NbRuSi in F-43m / rev-vdW-DF2 / DOS near EF (about ±0.2 eV) 1.225 states/eV per atom / average electron speed at the Fermi level 3.192 10⁵ m/s
fluorite CeO2, -1.5% (001) biaxial strain / DFT (r2SCAN) (remark: doubtful) / effective mass of electrons 3.15 m₀
NbRu2Al in P4/mmm, No. 123 / SevenNet-0 (machine-learned potential) / polycrystalline shear modulus in the Voigt-Reuss-Hill approximation 51.02 GPa / E_VRH 142.6 GPa / elastic constant C11 313.7 GPa / elastic constant C12 194.1 GPa / elastic constant C13 198.2 GPa / elastic constant C33 274.0 GPa
cubic NiP2 in Pa-3, No. 205 / PET-OMAD-S (machine-learned potential) / atomic volume 13 Å^3/atom [measured: NiP2 (C2/c): volume = 14.50 Å³/atom (diffraction)]
Pt in Fm-3m, +1.5% biaxial strain in the (001) plane / DFT-PBEsol / intrinsic resistivity at 300 K 9 μΩ·cm [measured: unstrained Pt (Fm-3m): resistivity = 10 μΩ cm (293 K)]
loellingite FeAs2 / DFT-PBEsol / atomic volume 15 Å^3/atom [measured: volume = 15.24 Å³/atom (diffraction)]
GaAlNP in Pmm2, No. 25 / DFT (r2SCAN) / a-axis length 3.487 Å / lattice parameter b 3.536 Å / cell length c 4.906 Å / density 3.889 g/cc / average distance from each atom to its closest neighbor 2.066 Å
CsBiSe2 in R-3m, No. 166 / DFT (r2SCAN) (remark: doubtful) / hole effective mass mh* harmonically averaged over directions 0.699 m₀
BaCd2Sb2 in P-3m1, No. 164 / PET-OMAD-S (machine-learned potential) / atomic volume 31 Å^3/atom
Na2Te in Fm-3m, +1.6% uniaxial strain along [110] / SCAN / elastic strain energy 1.119 meV/atom / stress along the uniaxial loading direction (positive for tension) 0.669 GPa
ordered Rb0.25Na0.75Br in Pm-3m, No. 221 / DFT-PBEsol / longitudinal wave speed cL in a polycrystal 3.151 km/s / transverse sound velocity vt of the polycrystalline aggregate 1.746 km/s / Debye temperature (elastic) 185.0 K
Ta2NbN3 in P-6m2, No. 187 / DFT (r2SCAN) (remark: doubtful: it includes the strain energy of another functional's geometry) / ΔEf -1.4 eV per atom
B11 TiAg in P4/nmm / DFT-PBE (remark: doubtful) / average electron speed at the Fermi level 3.537 10⁵ m/s
NbC in P-6m2, No. 187 / DFT-PBEsol / atomic volume 11 Å^3/atom [measured: NbC (Fm-3m): volume = 11.16 Å³/atom (diffraction)]
rock salt SrTe, +1.2% (110) biaxial strain / GW (G0W0@PBE) / calculated smallest direct gap 3.503 eV [measured: unstrained SrTe (Fm-3m): smallest direct gap = 3.6 eV (optical spectroscopy)]
tiemannite (HgSe) / DFT-PBEsol / VRH Poisson's ratio 0.374 / longitudinal wave speed cL in a polycrystal 2.968 km/s / transverse sound velocity vt of the polycrystalline aggregate 1.332 km/s / Debye temperature (elastic) 145.6 K [measured: Poisson's ratio = 0.361 (isotropic average of measured elastic constants), Debye temperature = 151 K (zincblende, from elastic constants, low-temperature limit)]
AlNbCP in P3m1, No. 156 / DFT-PBEsol (remark: without LO-TO splitting) / top zone-centre optical mode 621 cm⁻¹
LiBGeO4 in I-4, No. 82, -0.8% (001) biaxial strain / r2SCAN+rVV10 / effective mass of electrons 0.58 m₀
YMg2B6 in R-3m / PET-OMAD-S (machine-learned potential) / polycrystalline shear modulus in the Voigt-Reuss-Hill approximation 125.9 GPa / E_VRH 297.1 GPa / ω_max(Γ) of the simulation cell 739.4 cm⁻¹ / ΔH_mix relative to YB2 (P6/mmm) and MgB2 (P6/mmm) 37.02 meV/atom / VRH Poisson's ratio 0.180 / longitudinal wave speed cL in a polycrystal 9.481 km/s
NiAl in P4/mmm, No. 123, using the TiAl cell parameters / DFT (LDA) (remark: without LO-TO splitting) / top zone-centre optical mode 106 cm⁻¹
ordered AlP0.5As0.5 in P-4m2, No. 115, +1% (001) biaxial strain / DFT (r2SCAN) / atomic volume 22 Å^3/atom
AlB2-type TaB2 / DFT-PBE / atomic volume 9 Å^3/atom [measured: volume = 8.93 Å³/atom (diffraction)]
cubic Na3Sb in Fm-3m, No. 225 / PET-OMAD-S (machine-learned potential) / bulk modulus 22 GPa
ScYAlN3 in P3m1, No. 156 / DFT-PBEsol / elastic constant C33 428.8 GPa / elastic constant C44 125.0 GPa / VRH Poisson's ratio 0.248 / longitudinal wave speed cL in a polycrystal 8.571 km/s / transverse sound velocity vt of the polycrystalline aggregate 4.961 km/s / Debye temperature (elastic) 731.7 K
MgCl2 in P42/mnm / DFT-PBEsol / atomic volume 22 Å^3/atom [measured: MgCl2 (P-3m1): volume = 22.68 Å³/atom (diffraction)]
LaBi2O4Cl in P4/mmm, No. 123 / GW (G0W0@PBE) / calculated smallest direct gap 2.219 eV [measured: LaBi2O4Cl (P21/c): band gap = 2.79 eV (powder, optical absorption edge)]
ordered KLiTe0.75S0.25 in I4mm, No. 107 / DFT-PBEsol / ΔEf -1.1 eV per atom
2H-Si, at a pressure of 4 GPa / PET-MAD-S 1.6 (machine-learned potential) / atomic volume 19 Å^3/atom [measured: Si (Fd-3m) at ambient pressure: volume = 20.02 Å³/atom (298 K, diffraction)]
BaMg2Bi2 in P-3m1, No. 164 / HSE06@PBE / calculated band gap Eg 1.2 eV
ZnTe in F-43m, at 2 GPa / DFT-PBEsol (remark: without LO-TO splitting) / top zone-centre optical mode 194 cm⁻¹ [measured: ZnTe (zinc blende, F-43m) at ambient pressure: highest zone-centre phonon = 177 cm⁻¹ (single crystal, 300 K, off-resonance Raman)]
KAuTe in P63/mmc / PET-OMAD-S (machine-learned potential) / lowest optical phonon frequency at Γ (imaginary shown as negative) 28.83 cm⁻¹
CsO3Br in R3m, No. 160 / DFT-PBEsol / elastic constant C33 25.40 GPa / elastic constant C44 10.22 GPa / VRH Poisson's ratio 0.255 / longitudinal wave speed cL in a polycrystal 2.702 km/s / transverse sound velocity vt of the polycrystalline aggregate 1.549 km/s / Debye temperature (elastic) 189.9 K